1. 2H-InAs: GGA-PBEsol mean atomic volume 28.2 Å³ per atom; vs experimental value: InAs (F-43m): volume 27.79 Å³/atom (diffraction)
2. Na2HCl in R-3m, -1% biaxial strain in the (10-10) plane: PET-OMat-S+D3(BJ) (machine-learned potential) (remark: without LO-TO splitting) highest Γ-point phonon frequency 702 1/cm
3. LiBiZr2O6 in P4/mmm: GGA-PBEsol electron band mass 0.44 m₀
4. PbSnCl6 in No. 146: PBE+D3(BJ) electron band mass 1.43 m₀